Simulation summary

| Crystal | Space group | System | expt. | Functional | Average volume per atom [Å³/atom] |
|---|---|---|---|---|---|
| low-temperature orthorhombic lanthanum cuprate | - | +1.5% biaxial strain in the (001) plane | unstrained La2CuO4 (Cmce): volume = 13.63 Å³/atom (diffraction) | GGA-PBEsol | 13.5 |
| tetragonal Mn2Ta2CSi2 | I4/mmm | - | - | DFT-LDA | 12.3 |
| Ni4SnSi3 | Cmm2 | - | - | r²SCAN | 12.7 |
| 27H-silicon carbide | P3m1 | +1% biaxial strain in the (0001) plane | unstrained SiC (27-layer polytype, R3m): volume = 10.34 Å³/atom (diffraction) | MACE-MPA-0 (machine-learned potential) | 10.8 |